CdZnSeTe (P3m1), (11-20) surface, 8.5 Å film by LAK → valence band maximum below the vacuum level 5.65 eV
ordered Ga₀.₅Al₀.₅P (P3m1), (11-20) surface, 7.6 Å film by PBE+D3(BJ) → valence band maximum below the vacuum level 5.67 eV
AgBiS (Pnma), (010) surface, 4.4 Å film by HSEsol → valence band maximum below the vacuum level 5.50 eV
zinc-blende boron arsenide, (110) surface, 13.5 Å film by DFT-PBEsol → valence band maximum below the vacuum level 5.11 eV
GeSiO₃, isolated sheet by DFT-PBEsol → valence band maximum below the vacuum level 5.90 eV
YSc₂InN₄ (I-4m2), (100) surface, 6.9 Å film by DFT-PBE → valence band maximum below the vacuum level 3.72 eV
orthorhombic MgGeN2 (Pna21), (010) surface, 16.6 Å film by DFT (LDA) → valence band maximum below the vacuum level 5.79 eV
silver sulphide (Ag₂S) (Cmcm), (100) surface, 4.7 Å film by DFT-PBEsol → valence band maximum below the vacuum level 5.59 eV
chalcopyrite cadmium silicon arsenide, (110) surface, 4.2 Å film by HSE06@PBE → valence band maximum below the vacuum level 5.73 eV
sodium chloride (NaCl), (110) surface, 11.9 Å film by r2SCAN+D3(BJ) → valence band maximum below the vacuum level 6.58 eV [measured: NaCl (Fm-3m): ionisation energy 8.54 eV (photoelectric threshold)]
ordered GaAs₀.₈Sb₀.₂ (R3m), (11-20) surface, 6.2 Å film by DFT-PBEsol → valence band maximum below the vacuum level 4.90 eV
KO₃Br (R3m), (11-20) surface, 6.0 Å film by DFT-PBE → valence band maximum below the vacuum level 6.77 eV
MnZnS2 (P3m1), (11-20) surface, 3.8 Å film by DFT-PBEsol (remark: not the ground state) → valence band maximum below the vacuum level 5.22 eV
alpha-PbO2-type SnO2 (Pbcn), (001) surface, 7.9 Å film by DFT (LDA) → valence band maximum below the vacuum level 7.44 eV [measured: SnO2 (rutile, P42/mnm): ionisation energy 8.5 eV]
brannerite-type cadmium metavanadate (C2/m), (010) surface, 3.5 Å film by vdW-DF-C09 → valence band maximum below the vacuum level 7.64 eV
zirconium diselenide (ZrSe₂) (P6₃/mmc), isolated sheet, 1 layer by PBE+D3(BJ) → valence band maximum below the vacuum level 6.30 eV [measured: ZrSe2 (P-3m1): ionisation energy 6.12 eV (single crystal, (001) face, photoemission)]